First-principles data

| crystal | space group | case | functional | remark | result | measured |
|---|---|---|---|---|---|---|
| K3NaS2O8 | P-3m1 | - | HSE06@PBE | - | calculated band gap 7.5 eV | - |
| Sc5YN6 | P2/m | - | RPBE | - | volume 12 Å³ per atom | - |
| ordered Si0.5Ge0.5 | R3m | -2% biaxial strain in the (11-20) plane | Tersoff (force field) | - | energy relative to the unstrained cell 10.40 meV/atom; mean in-plane stress, positive in tension -4.042 GPa | - |
| AlInGa2S6 | R3 | +1.8% shear strain between [0001] and [1-100] | HSE06@PBE | doubtful: the step to a band edge, which was taken from another method's bands, may not hold here | calculated band gap 1.9 eV | - |
| ZrSiS4 | R-3m | - | DFT-PBEsol | - | volume 17 Å³ per atom | - |
| Sc2TaNbO8 | C2 | - | DFT-r2SCAN | - | mean distance from the Sc site to its 8 nearest neighbours 2.242 Å | - |
| lithium nickelate | P4/mmm | +0.75% biaxial strain in the (110) plane | DFT-PBEsol | - | density of states within about 0.2 eV of the Fermi level 0.693 states/eV per atom; mean Fermi velocity 3.534 10⁵ m/s; largest spin moment on one atom 0.000 μB; energy relative to the unstrained cell 0.896 meV/atom; mean in-plane stress, positive in tension 2.885 GPa | - |
| Mg4SnSiO8 | F-43m | -0.8% biaxial strain in the (001) plane | DFT-PBEsol | - | calculated band gap 3.2 eV | - |
| ordered Hf0.25Ti0.75O2 | Immm | +0.75% uniaxial strain along [010] | DFT-PBE | - | lattice constant a 6.059 Å; lattice constant b 6.675 Å; lattice constant c 6.682 Å; density 5.531 g/cm³; mean distance to the nearest neighbour 1.973 Å; shortest distance from O to its first shell of neighbours 1.952 Å | - |
| MoPd2NiGe2 | P-4m2 | - | MACE-MPA-0 (machine-learned potential) | - | lowest optical phonon at the zone centre (negative if imaginary) 60.44 cm⁻¹ | - |
| BaPbTi2O6 | P4mm | - | DFT-PBE | doubtful | lattice constant c 4.720 Å | - |
| ilmenite-type manganese metagermanate | - | - | SevenNet-l3i5 (machine-learned potential) | - | volume 11 Å³ per atom | MnGeO3 (Pbca): volume 12.07 Å³/atom (diffraction) |
| NbWTi2O8 | Imm2 | -1% uniaxial strain along [010] | PET-MAD-S 1.6 (machine-learned potential) | - | volume 11 Å³ per atom | - |
| Ba3Sn2 | P43212 | -1.5% uniaxial strain along [001] | DFT (LDA) | - | volume 37 Å³ per atom | - |
| CdBrI | - | 2D sheet, +0.8% biaxial strain in its plane | DFT-PBEsol | - | lowest optical phonon at the zone centre (negative if imaginary) 61.51 cm⁻¹ | - |
| InSn | P63/mmc | +1% biaxial strain in the (11-20) plane, other dimensions held | DFT-PBEsol | doubtful | density of states within about 0.2 eV of the Fermi level 0.556 states/eV per atom; mean Fermi velocity 10.73 10⁵ m/s | - |
| copper(II) oxide | P42/mmc | on the lattice of AgO | DFT-PBEsol | - | mean distance to the nearest neighbour 2.116 Å; mean distance from the Cu site to its 4 nearest neighbours 2.116 Å | - |
| GeBiSbTe4 | C2/m | - | WC | doubtful: the average over energy may be far from the value at the Fermi level itself, and can even change the other way | density of states within about 0.4 eV of the Fermi level 0.431 states/eV per atom | - |
| Zn2Cd2SeTe3 | C2 | - | optB86b-vdW | - | mean electron mass 0.07 electron masses | - |
| Zr2Ni | I4/mcm | +1.2% biaxial strain in the (001) plane | DFT (LDA) | - | density of states within about 0.2 eV of the Fermi level 1.010 states/eV per atom; energy relative to the unstrained cell 3.318 meV/atom; mean in-plane stress, positive in tension 2.412 GPa | - |
| CdSc2S4 | I-4 | - | DFT (LDA) | - | mean electron mass 1.29 electron masses | - |
| nickel difluoride | - | 2D sheet | DFT-PBE | - | largest spin moment on one atom 1.700 μB | - |
| zincblende mercuric sulfide | - | - | DFT-PBEsol | - | bulk modulus 60 GPa | HgS (cinnabar, P3121): bulk modulus 19.4 GPa (powder, compressibility data) |
| ordered Hf0.5Ti0.5N | Pmmn | +1.5% biaxial strain in the (001) plane, other dimensions held | DFT-PBE | - | mean distance to the nearest neighbour 2.191 Å; shortest distance from Hf to its first shell of neighbours 2.202 Å; longest distance from Hf to its first shell of neighbours 2.273 Å | - |